Calculated properties

LDA run on TaNb2Pd6Al3 intermetallic [Cmmm] finished: average DOS within approximately ±0.4 eV of the Fermi level = 0.603 states/eV per atom
PET-MAD-S 1.6 (machine-learned potential) run on beryllium mercury sulfide BeHg3S4 [P-43m] (remark: without LO-TO splitting) finished: ω_max(Γ) = 482 cm-1
SCAN+rVV10 run on niobium ruthenium boride Nb2Ru6B [Fm-3m] finished: V/N = 13.5 Å^3/atom
revTPSS run on ordered Hg0.25Zn0.75O [P-4m2] finished: V/N = 13.2 Å^3/atom
BLYP run on SrAg2Sn3 intermetallic [P6/mmm] (remark: without LO-TO splitting) finished: ω_max(Γ) = 137 cm-1
HISS run on manganese germanide Mn3Ge [Fm-3m] finished: V/N = 16.7 Å^3/atom
r2SCAN run on ordered AlSb0.2As0.8 [Immm] finished: ρ = 4.803 g/cc, average nearest-neighbor distance = 2.597 Å, unit-cell parameter a = 3.725 Å, lattice parameter b = 5.372 Å, unit-cell parameter c = 19.23 Å, mean bond length between the Al site and its 6 nearest neighbours = 2.685 Å
TM run on bismuth scandium oxide BiScO3 [R3c] finished: V/N = 13.7 Å^3/atom; vs experimental value: BiScO3 (C2): volume 13.73 Å³/atom (diffraction)
RPA@r²SCAN run on lead tin sulfide PbSnS2 [P4/mmm] finished: ΔH_f = -0.59 eV per atom
HSE06 run on CoNi7 intermetallic [Fm-3m] (remark: doubtful) finished: V/N = 11.0 Å^3/atom
PBEsol+D3(BJ) run on gamma′-GaSe, P = 2 GPa finished: calculated band gap = 0.75 eV; vs experimental value: GaSe (2H epsilon layered hexagonal, P-6m2) at ambient pressure: band gap 1.96 eV (300 K, photoconductivity spectroscopy)
rVV10 run on vanadium molybdenum niobium sulfide VMoNbS6 [Cm] finished: average DOS within approximately ±0.2 eV of the Fermi level = 0.459 states/eV per atom, shear modulus (VRH average) = 30.94 GPa, Young's modulus (Voigt–Reuss–Hill average) = 77.96 GPa, Voigt-Reuss-Hill Poisson ratio ν_VRH = 0.260